Calculated properties

cobalt germanide Co3Ge [#221] by LDA (VWN) → net magnetic moment 0.7 μB per atom
hafnium ruthenium nitride Hf2RuN3 [#139] by DFT-LDA → formation energy -1.5 eV per atom
RbNaO6 [C2/m] by MACE-MPA-0 (machine-learned potential) (remark: doubtful: it relaxed to a cell whose proportions differ from the given one's by over 8%) → lowest optical phonon at the zone centre (negative if imaginary) -126.4 cm⁻¹
lanthanum yttrium selenide LaYSe2 [#123] by DFT (PBEsol) → density 6.331 g/cm³, mean distance to the nearest neighbour 2.934 Å, mean distance from La to its 6 nearest neighbours 2.935 Å, mean distance from Y to its 6 nearest neighbours 2.935 Å
calcium platinum gallium nitride Ca2PtGaN [#123] by HSE06 hybrid DFT → calculated band gap 0.0 eV
Ga3BP4 [#115], +2.25% (001) biaxial strain, out-of-plane dimension fixed by HSE06 hybrid DFT → calculated band gap 1.4 eV
indium gallium aluminum antimonide InGa3Al2Sb6 [#21] by r²SCAN+rVV10 (remark: doubtful: it includes the strain energy of another functional's geometry) → formation energy -0.2 eV per atom
YCdNS [R-3m] by r²SCAN+D3(BJ) → calculated band gap 0.9 eV
intermetallic Mn2CoSn [#216], +2% (111) biaxial strain, out-of-plane dimension fixed by DFT (PBEsol) (remark: doubtful) → lowest optical phonon at the zone centre (negative if imaginary) 173.8 cm⁻¹
intermetallic BaLa2Au [#99] by HSE06 hybrid DFT (remark: without LO-TO splitting) → highest zone-center phonon frequency 108 cm⁻¹
HgZnSeS [#9], under uniaxial strain of +1.2% in the [010] direction by Stillinger-Weber (force field) (remark: without LO-TO splitting) → highest zone-center phonon frequency 431 cm⁻¹
Ba2CrO4 [I4/mmm] by r2SCAN meta-GGA → formation energy -2.7 eV per atom
TaWGe2Si2 [#12] by DFT (PBEsol) (remark: without LO-TO splitting) → highest zone-center phonon frequency 355 cm⁻¹
HfGeS2 [#166] by r2SCAN meta-GGA → volume 22 Å³ per atom
intermetallic Cu3Sn [#221] by vdW-DF2 → calculated band gap 0.0 eV [experiment: Cu3Sn (Cmcm): band gap 0 eV (metallic, no gap)]
sodium lithium antimonide Na2LiSb [#194] by r2SCAN meta-GGA → lattice constant a 4.974 Å, lattice constant c 9.601 Å, density 2.820 g/cm³, mean distance to the nearest neighbour 3.006 Å, mean distance from Na to its 11 nearest neighbours 3.269 Å
intermetallic MgCd2Pd3Zn2 [#71] by PET-MAD-S 1.6 (machine-learned potential) → transverse speed of sound in a polycrystal 1.979 km/s, elastic Debye temperature 262.4 K
scandium gallium nitride Sc4Ga3N7 [#160] by PET-OMat-S (machine-learned potential) → volume 11 Å³ per atom
zinc indium gallium oxide Zn4InGaO7 [#194] by vdW-DF-cx+U → calculated smallest direct gap 1.539 eV
Ti4InC2P [#187] by HSE06 hybrid DFT → lowest optical phonon at the zone centre (negative if imaginary) 82.92 cm⁻¹
CsTlCu2BrCl3 [#1] by r2SCAN meta-GGA → volume 32 Å³ per atom
AgCuHgSnS4 [#82], +1.5% (100) biaxial strain, out-of-plane dimension fixed by MACE-MPA-0 (machine-learned potential) (remark: without LO-TO splitting) → highest zone-center phonon frequency 291 cm⁻¹
WSTe [#160] by DD-RSH-CAM → calculated band gap 1.0 eV
copper gallium telluride [#8] by HSEsol → volume 27 Å³ per atom
hafnium vanadium sulfide HfVS4 [#10] by DFT-LDA (remark: doubtful: it includes the strain energy of another functional's geometry) → formation energy -1.2 eV per atom
scandium silicide Sc2Si3 [#44] by HISS+SOC → volume 18 Å³ per atom
yttrium gallium silicide Y2GaSi2 [#127] by DFT (PBEsol) → shear modulus (Hill average) 55.06 GPa, Young's modulus (Hill average) 135.0 GPa, elastic constant C11 112.8 GPa, elastic constant C12 55.70 GPa, elastic constant C13 61.87 GPa, elastic constant C33 170.1 GPa
Tl3H2F [I4/mmm] by r2SCAN meta-GGA (remark: doubtful; without LO-TO splitting) → highest zone-center phonon frequency 830 cm⁻¹
NaAgCdGeSe4 [#82], under uniaxial strain of +0.5% in the [100] direction by DFT (PBEsol) → lowest optical phonon at the zone centre (negative if imaginary) 19.76 cm⁻¹
Pt7Ni [Fm-3m] by optB88-vdW → density of states within about 0.2 eV of the Fermi level 1.732 states/eV per atom, spin polarisation near the Fermi level -24.59 %, largest spin moment on one atom 0.858 μB
tantalum vanadium molybdenum oxide TaV2MoO6 [#146], external pressure of 2.5 GPa by r2SCAN meta-GGA (remark: doubtful) → lowest optical phonon at the zone centre (negative if imaginary) 148.3 cm⁻¹
beta-tin [#141], +2% (110) biaxial strain, out-of-plane dimension fixed by DFT-LDA → calculated band gap 0.0 eV [experiment: unstrained Sn (I41/amd): band gap 0 eV (a metal, no gap)]